Calculated properties

ilmenite nickel titanate(0001) surface, 18.4 Å thick by PBEsol+U -> calculated band gap 1.13 eV
Ge$_{3}$Sn [P-4m2, #115], neutral Sn self-interstitial ($\mathrm{Sn_{i}}$), 32-atom host supercell by r²SCAN -> density of states within about 0.4 eV of the Fermi level 0.103 states/eV per atom
Ge$_{3}$Sb$_{2}$Se$_{6}$ [Cm, #8], Cd substitutional on Sb ($\mathrm{Cd_{Sb}}$) (site 1 of 2), 1/6 substitution by r²SCAN+rVV10 -> substitution energy -1.41 eV
Pt$_{2}$GeSi [Pmc2$_{1}$, #26], Zn substitutional on Si ($\mathrm{Zn_{Si}}$), 1/8 substitution by GGA-PBE -> lattice constant a 3.676 Å, lattice constant b 6.130 Å, lattice constant c 5.731 Å, mean distance from the doped site to its 8 nearest neighbours 2.746 Å, change in volume per atom -0.147 %
boron nitride (BN) [P-6m2, #187], isolated sheet, 2 layers thick by HSE -> calculated band gap 5.74 eV [expt.: BN (P-6m2): optical gap 6.15 eV (nanostructure, 1 layer, 4 K, deep-UV reflectance contrast)]
LiI, (110) film, about 11 Å thick by PBE+D3(BJ)+SOC -> electron affinity 1.85 eV
Heusler Ni$_{2}$MnSn [Fm-3m, #225] by GGA-PBEsol -> energy of formation -0.17 eV per atom [expt.: formation enthalpy -119 kJ/mol, or -0.308 eV per atom (give or take 0.03, by high-temperature direct reaction calorimetry)]
Ni3N [P6322], neutral Ni vacancy, 24-atom cell by LDA -> density of states within about 0.4 eV of the Fermi level 0.722 states/eV per atom
SnGeO$_{4}$(010) surface [Cmmm, #65], 10.0 Å thick by PET-OMat-S+D3(BJ) (machine-learned potential) -> surface energy 1.36 J/m²
MnBiSbTe$_{4}$ [R3m, #160], isolated sheet, 1 ML by GGA-PBE -> largest spin moment on one atom 4.255 μB
zircon-type lutetium orthovanadate(110) surface [I4$_{1}$/amd, #141], 10.0 Å thick by HSE -> electron affinity 4.44 eV
Cu8O2SeS [F-43m] by GGA-PBEsol -> hole mass (harmonic mean over directions) 0.378 m_e
Bi2Te3, neutral Te vacancy (6-fold site) in a sheet, 35-atom cell by GGA-PBE -> ionization potential 4.63 eV
Al$_{3}$N$_{2}$As [Imm2, #44] by GGA-PBE -> density of states within about 0.4 eV of the Fermi level 0.132 states/eV per atom
marcasite-type iron diselenide(010) surface [Pnnm, #58], 14.5 Å thick by SevenNet-l3i5 (machine-learned potential) -> surface energy 0.87 J/m²
In$_{3}$PAsSb(010) surface [Imm2, #44], 4.4 Å thick by r²SCAN -> mean distance to the nearest neighbour 2.579 Å, distance between the film's outermost nuclei 4.359 Å, shortest distance between two atoms 2.480 Å